Calculated properties

According to HSE, zincblende GaSb (P = 4 GPa) has a calculated E_g^dir of 1.241 eV. As measured, GaSb (cubic, F-43m) at ambient pressure has a band gap of 0.7 eV (300 K).
At the HSE level, h-BN shows a calculated E_g^dir of 5.954 eV. In the lab, BN (hexagonal (layered), P63/mmc) shows a smallest direct gap of 6.42 eV (film, 300 K, photocurrent excitation spectroscopy).
According to DD-RSH-CAM, tetragonal Hf3SnO8 (I-42m, no. 121) (under biaxial strain of +2.4% in the (001) plane) has a calculated E_g^dir of 6.277 eV.
According to GW (G0W0@r2SCAN), rhombohedral SnCd2Zn2Te5 (R3m, no. 160) has a calculated E_g^dir of 1.624 eV.
According to HSE12s, cubic CaMgSi (F-43m, no. 216) has a calculated E_g^dir of 1.629 eV and a hole effective mass (harmonic mean over directions) of 0.903 m_0. Experiment gives CaMgSi (Pnma) a band gap of 0.26 eV (photoemission).
According to LDA, orthorhombic Al3P2As (C222, no. 21) (P = 3 GPa) has a calculated E_g^dir of 1.359 eV.
At the r²SCAN level, Ruddlesden-Popper Sr2TiO4 (I4/mmm) (+2.25% shear strain between [001] and [110]) shows a calculated E_g^dir of 2.579 eV.
At the B3LYP level, monoclinic Hf2GeS4Se2 (Cm, no. 8) (under uniaxial strain of -1.5% in the [010] direction) shows a calculated E_g^dir of 1.618 eV.
According to GGA-PBEsol, glaserite-type K3ScV2O8 has a calculated E_g^dir of 3.224 eV.
At the HSE level, rhombohedral CdInAsS (R3m, no. 160) (+1.5% [0001] uniaxial strain, lateral dimensions fixed) shows a calculated E_g^dir of 0.778 eV, an energy relative to the unstrained structure of 1.699 meV atom⁻¹ and a uniaxial stress σ (positive in tension) of 1.530 GPa.
At the DD-r2SCANH level, orthorhombic perovskite BiInO3 (Pna2_1, no. 33) ((001)-plane biaxial strain: +2.4%, cell clamped out of plane) shows a calculated E_g^dir of 4.727 eV.
According to DD-RSH-CAM, Cu3TaS3Te (R3m) (+3.38% shear strain between [0001] and [1-100]) has a calculated E_g^dir of 3.520 eV.
According to evGW0@PBEsol, monoclinic GeTiO4 (Cc, no. 9) ((100)-plane biaxial strain: +2%, cell clamped out of plane) has a calculated E_g^dir of 7.359 eV.
According to HSE, monoclinic CsKScBiSe4 (P2/m, no. 10) has a calculated E_g^dir of 2.492 eV.
According to rev-vdW-DF2, Ca3SeC3 (P-6m2) (-2.25% uniaxial strain along [0001], other dimensions held) has a calculated E_g^dir of 1.992 eV.
At the GW (G0W0@HSE06) level, Mg6GeO8 (Fm-3m) shows a calculated E_g^dir of 7.514 eV.
At the HSE level, tetragonal B3N2As (I-4m2, no. 119) shows a calculated E_g^dir of 2.003 eV.
According to HSE06+D3(BJ), BiInSb2Te6 (R3m) has a calculated E_g^dir of 0.656 eV.
According to TASK, alpha-PbO2-type GeO2 ((001)-plane biaxial strain: +1.5%, cell clamped out of plane) has a calculated E_g^dir of 3.101 eV. Measurements on unstrained GeO2 (rutile, P42/mnm) find a band gap of 4.68 eV.
According to B3PW91, trigonal Hf2N2Se (P-3m1, no. 164) has a calculated E_g^dir of 3.206 eV.
According to HISS+SOC, LaThN2I (P21/m) (at 3 GPa) has a calculated E_g^dir of 3.372 eV.
According to HSE, rhombohedral La2ZnNiO6 (R-3, no. 148) has a calculated E_g^dir of 2.769 eV.
According to HSE12+SOC, Ga8PAs5Sb2 (R3m) has a calculated E_g^dir of 0.377 eV.
According to evGW0@r2SCAN, K3PS3 (R3m) has a calculated E_g^dir of 5.037 eV.